Simulation summary

As measured, NbFe6Ge6 (P6/mmm) has an ordered moment of 2.05 μB (for Fe, 2 K, powder neutron diffraction). According to PBE, NbFe6Ge6 (P6/mmm) has a maximum local spin moment of 2.070 Bohr magnetons.

At the PET-OMAD-S (machine-learned potential) level, a nanosheet of iron selenide (FeSe) (-1% biaxial strain in its plane) (remark: without LO-TO splitting) shows a maximum zone-center phonon frequency (no LO-TO splitting) of 351 cm^-1.

According to HSE06@PBE, Ge8S2Se5Te (Pm) (+2% uniaxial strain along [100], other dimensions held) has a calculated minimum direct band gap of 1.274 eV.

According to PET-OMat-S (machine-learned potential), C11Si (Cm) has a wavenumber of the lowest-lying optical phonon at the Brillouin zone centre (negative if imaginary) of 306.0 cm^-1.

At the PBEsol level, CsCu3HfSe4 (P-43m) shows a theoretical density of 5.364 g cm⁻³, an average nearest-neighbor distance ⟨dNN⟩ of 2.575 Å, a unit cell dimension a of 6.326 Å and a ⟨d⟩ from the Cs site to its 4 NNs of 3.045 Å.

According to r2SCAN, Pt3Zn7 (Im-3m) has a volume per atom of 17 Å^3/atom.

According to r2SCAN, W4Mo3N7 (P3m1) has a near-Fermi-level density of states (DOS, window half-width ≈ 0.4 eV) of 0.532 states/eV per atom and a configurational energy relative to the ordered P-6m2 structure containing 21% unlike pairs of 6.798 meV atom⁻¹.

According to MACE-MPA-0 (machine-learned potential), antiperovskite La3InN (Pm-3m) (-3% biaxial strain in the (001) plane, other dimensions held) has a strain energy per atom of 24.36 meV atom⁻¹ and a mean in-plane normal stress in the tension-positive convention of -5.290 GPa.

At the PBE+D3 level, CdZn4Se5 (I-4m2) (-2% biaxial strain in the (100) plane) shows a directionally averaged hole effective mass (harmonic mean) of 0.228 m_e, a strain energy per atom of 6.587 meV atom⁻¹ and a mean in-plane normal stress in the tension-positive convention of -2.182 GPa.

In experiments on InSb (F-43m), the volume is 34.12 Å³/atom (diffraction). At the PBEsol level, indium antimonide (InSb) (C2/m) shows a volume per atom of 26 Å^3/atom.

At the rev-vdW-DF2 level, GeSn2C3 (P3m1) shows a theoretical density of 6.479 g cm⁻³, an average nearest-neighbor distance ⟨dNN⟩ of 1.988 Å, a unit cell dimension a of 3.029 Å, a unit-cell parameter c of 11.16 Å and a mean first-shell distance ⟨R⟩ for the Sn site of 2.266 Å.

According to PBEsol, a sheet of Zr4Se7S (on the lattice of Mo4Se7S) has a calculated VBM–CBM gap of 0.0 eV.

According to r²SCAN+rVV10, SnPt3SSe7 (P3m1) (+1.6% biaxial strain in the (0001) plane) has a near-Fermi-level density of states (DOS, window half-width ≈ 0.4 eV) of 0.180 states/eV per atom.

At the PBE+D3(BJ) level, β-bismuth monoiodide (+3% biaxial strain in the (001) plane) shows a strain energy per atom of 8.303 meV atom⁻¹ and a mean in-plane normal stress in the tension-positive convention of 1.079 GPa.

According to PBEsol, Heusler Ni2MnSn has a single-crystal elastic constant C12 of 156.2 GPa, a single-crystal elastic constant C44 of 92.01 GPa, a maximum local spin moment of 3.411 Bohr magnetons and a polycrystalline Poisson's ratio ν (Hill average) of 0.386.

At the PBE+D4 level, In6AlAs7 (I-4m2) (remark: doubtful: it includes the strain energy of another functional's geometry) shows an E_form of -0.2 eV/atom.